- SnSi4Ge5 [R3m], -3% biaxial strain in the (0001) plane: GFN1-xTB (tight binding) density of states within about 0.2 eV of the Fermi energy 0.112 states/eV per atom
- NbBiLi2O6 [R-3]: MACE-MPA-0 (machine-learned potential) C44 79.15 GPa, Poisson's ratio (Voigt–Reuss–Hill average) 0.259, longitudinal wave velocity of the polycrystalline aggregate 6.039 km/s, polycrystalline transverse sound velocity 3.444 km/s, θD^el 499.1 K
- ordered Ge0.9Si0.1 [I-4m2], (001) in-plane biaxial strain of -1.2%: r²SCAN computed lowest direct band-gap energy E_dir 0.696 eV
- SnTiBa2O6 [P4mm], biaxially strained by +1% in the (001) plane, cell otherwise fixed: PBE computed band gap 2.1 eV
- CoTb4P [P4/mcc]: PBE volume 24 Å³ per atom
- GeSi2 [Cm], uniaxial strain ε = -2% along [010]: PET-OMAD-S (machine-learned potential) volume 21 Å³ per atom
- MgPbSeTe [R3m]: r²SCAN (remark: doubtful) electron effective mass 0.24 m₀
- RuPtNi2Al8 [C2]: PBEsol (remark: doubtful: it includes the strain energy of another functional's geometry) E_form -0.5 eV/atom
- cubic double perovskite WMgBa2O6, (001) in-plane biaxial strain of -0.8%: PBEsol computed lowest direct band-gap energy E_dir 2.916 eV
- HfPN3 [Amm2]: PBEsol volume 14 Å³ per atom
- ordered W0.75Mo0.25Te2 [Pm], under 2 GPa: LDA density of states within about 0.4 eV of the Fermi energy 0.322 states/eV per atom
- Al2AsSb [R3m], -1.6% biaxial strain in the (0001) plane: PBE volume 26 Å³ per atom
- ordered Zr0.5Ti0.5N [P4/mmm]: PBEsol (remark: without LO-TO splitting) highest optical phonon frequency at Γ 580 cm⁻¹
- TlGaOSe [Pmm2]: SCAN density of states within about 0.2 eV of the Fermi energy 0.180 states/eV per atom, average vF 9.674 10⁵ m/s
- ordered In0.5Ga0.5N [P3m1]: rev-vdW-DF2 min. optical phonon freq. at Γ (imag. as negative) 103.4 cm⁻¹
- CrTiCN [Cm]: PBEsol distance from titanium to the closest atom in its first coordination shell 2.083 Å, largest Ti–ligand distance in the first coordination shell 2.111 Å
- MgSnCdO3 [Pmm2]: PBE electron effective mass 0.40 m₀
- RhSr4SbO8 [C2/m], uniaxial strain ε = +1.5% along [010]: PBEsol strain energy 2.169 meV per atom, uniaxial stress σ (positive in tension) 3.213 GPa
- TiO2 [Pnma], (010) in-plane biaxial strain of +3%: MACE-MPA-0 (machine-learned potential) (remark: doubtful) volume 18 Å³ per atom; vs lab value: unstrained TiO2 (P42/mnm): volume = 10.41 Å³/atom (diffraction)
- PtO8ICl [R3]: r²SCAN+rVV10 computed lowest direct band-gap energy E_dir 0.518 eV
- Z-phase CrNbN: WC density of states within about 0.2 eV of the Fermi energy 0.390 states/eV per atom
- Zn2FePd [P4/mmm]: PBE magnetization M 0.6 Bohr magnetons per atom
- AlNi2Hf2 [P4/mbm], biaxially strained by +1.6% in the (001) plane, cell otherwise fixed: PET-MAD-S 1.6 (machine-learned potential) strain energy 7.602 meV per atom, mean in-plane stress (negative in compression) 4.654 GPa
- Mg3Zr2O7 [Cmc21]: rigid-ion Morse (force field) volume 12 Å³ per atom
- Ga4C [Pm-3m]: LDA density of states within about 0.2 eV of the Fermi energy 0.429 states/eV per atom, energy relative to the P-43m phase 166.4 meV per atom
- MoW2NbSi8 [P2/m]: PET-MAD-S 1.6 (machine-learned potential) volume 14 Å³ per atom
- FeCoMn2 [Fm-3m]: PBEsol density 8.595 g/cm³, mean nearest-neighbour (NN) spacing 2.416 Å, lattice parameter along the a axis 5.579 Å, average of the 8 shortest interatomic distances from the Mn site 2.416 Å
- B1 ScAs: r²SCAN+SOC volume 21 Å³ per atom; vs lab value: volume = 20.39 Å³/atom (diffraction)
- ordered Hf0.75Ti0.25S0.25Se1.75, 2D form, under an in-plane biaxial strain of +2%: LDA electron affinity (EA) 5.6 eV
- Zr2Sc2O7 [Fd-3m]: PBEsol computed lowest direct band-gap energy E_dir 1.744 eV
- SnGaFe6 [P-6m2], spin-unpolarized: PBEsol (remark: doubtful) mean nearest-neighbour (NN) spacing 2.460 Å
- Hf3TiN4 [P21/m], -2.4% biaxial strain in the (100) plane: PBE density of states within about 0.4 eV of the Fermi energy 0.314 states/eV per atom